Computed values

magnesium selenide (MgSe) [No. 36]; PET-OMAD-S (machine-learned potential); atomic volume 26.1 Å³/atom
niobium (Nb), 4 GPa; GFN1-xTB (tight binding); atomic volume 18.4 Å³/atom [observed: Nb (Im-3m) at ambient pressure: volume 18.07 Å³/atom (diffraction)]
ZnTe [F-43m]; Stillinger-Weber (force field); atomic volume 28.4 Å³/atom [observed: volume 28.08 Å³/atom (diffraction)]
MoRu5 [P-6m2]; r2SCAN; atomic volume 13.8 Å³/atom
K4ZnP2 [No. 166]; PBE+D3; atomic volume 33.9 Å³/atom [observed: volume 34.53 Å³/atom (diffraction)]
Ti3AlB [No. 221]; PET-MAD-S 1.6 (machine-learned potential); atomic volume 15.5 Å³/atom
cadmium cyanamide (CdCN2) [No. 166]; LDA; atomic volume 12.7 Å³/atom [observed: volume 13.10 Å³/atom (diffraction)]
LaCu2 [No. 191]; PBE; atomic volume 20.8 Å³/atom [observed: volume 20.76 Å³/atom (diffraction)]